cubic Ni (nickel) (Fm-3m, no. 225) | GGA-PBEsol | elastic Debye temperature 520.6 K [experimental value: Debye temperature 450 K (fcc)]
Ni4Si3Ge (Pm), -3.6% biaxial strain in the (010) plane, other dimensions held | GGA-PBE | density of states within about 0.2 eV of the Fermi level 0.252 states/eV per atom | mean in-plane stress, positive in tension -13.66 GPa
tetragonal CoNiO2 (P4/mmm, no. 123) | GGA-PBE (remark: not the ground state) | magnetic moment 1.09 μB/atom
orthorhombic ordered CdSe0.8Te0.2 (Imm2, no. 44) | PBEsol+D3(BJ) (remark: doubtful: it includes the strain energy of another functional's geometry) | formation energy -0.43 eV/atom
orthorhombic NiAg2 (Immm, no. 71) | EAM (force field) (remark: without LO-TO splitting) | highest zone-center phonon 187 cm-1
orthorhombic ordered WGe0.2Si1.8 (Imm2, no. 44), -3.6% uniaxial strain along [010] | GGA-PBE | density of states within about 0.4 eV of the Fermi level 0.166 states/eV per atom
tetragonal ordered Si0.5Ge0.25Sn0.25 (P-4m2, no. 115), -1% biaxial strain in the (110) plane | r²SCAN | volume 23.9 Å³/atom
tetragonal VMoSe5 (I4mm, no. 107) | GGA-PBEsol | volume 34.9 Å³/atom
monoclinic AlCl3 (aluminum chloride) (C2/m, no. 12), +1% biaxial strain in the (001) plane | PBE+D3(BJ) | lowest optical phonon at the zone centre (negative if imaginary) 111.8 cm⁻¹ | mean electronic relative permittivity 3.088
CdSnO2 (P21/m), at 8 GPa | PW91 (remark: doubtful: the gap is so narrow that the bands may be crossed or inverted) | calculated band gap 0.11 eV
orthorhombic LiHS (lithium hydrosulfide) (Pcca, no. 54) | r²SCAN | volume 15.6 Å³/atom [experimental value: LiHS (Ama2): volume 15.90 Å³/atom (diffraction)]
orthorhombic Cr3AlB4 (Pmmm, no. 47) | DFT-LDA | density of states within about 0.2 eV of the Fermi level 0.465 states/eV per atom
monoclinic PdPt3Se3Te (Pm, no. 6) | r²SCAN | formation energy -0.34 eV/atom
tetragonal ordered In0.25Ga0.25Al0.5N (P-42m, no. 111), +0.5% biaxial strain in the (001) plane | PBE0 | calculated band gap 3.82 eV
hexagonal FeTe2 (iron ditelluride) (P63/mmc, no. 194) | SCAN | magnetic moment 0.71 μB/atom
Ga5PAs4 (R3m) | PET-OMat-S (machine-learned potential) | shear modulus (Hill average) 39.91 GPa | Young's modulus (Hill average) 98.74 GPa | elastic constant C11 122.3 GPa | elastic constant C12 36.57 GPa | elastic constant C13 28.61 GPa | elastic constant C33 130.8 GPa